antifluorite Mg₂Ge [Fm-3m, #225] | SevenNet-0 (machine-learned potential) | Hill-averaged shear modulus G_H: 20.10 GPa | aggregate Young's modulus Y (VRH): 52.88 GPa | single-crystal elastic constant C11: 76.39 GPa | single-crystal elastic constant C12: 33.46 GPa | single-crystal elastic constant C44: 19.24 GPa | ν_H: 0.316 [experiment: shear modulus 46.9 GPa (single crystal, isotropic average of measured single-crystal elastic constants), C11 117.9 GPa (sound velocities), C12 23 GPa (single crystal, 298 K, adiabatic), C44 47 GPa (single crystal, 298 K, adiabatic)]
Mn₂FeSn₃ [Cmmm, #65] | r2SCAN meta-GGA (remark: doubtful) | Hill-averaged shear modulus G_H: 49.25 GPa | aggregate Young's modulus Y (VRH): 113.0 GPa | ν_H: 0.147 | polycrystalline P-wave velocity: 4.006 km s⁻¹ | isotropic aggregate V_S: 2.578 km s⁻¹ | Debye temperature from elastic constants: 313.1 K